First-principles data

r2SCAN predicts that Ca2CdSb2 in Pnma has a cell volume per atom of 30.0 A^3/atom. In the lab, it shows a volume of 29.25 Å³/atom (120 K, diffraction).

HSE06 predicts that Mg2Cd3STe4 in R3m has a cell volume per atom of 32.4 A^3/atom.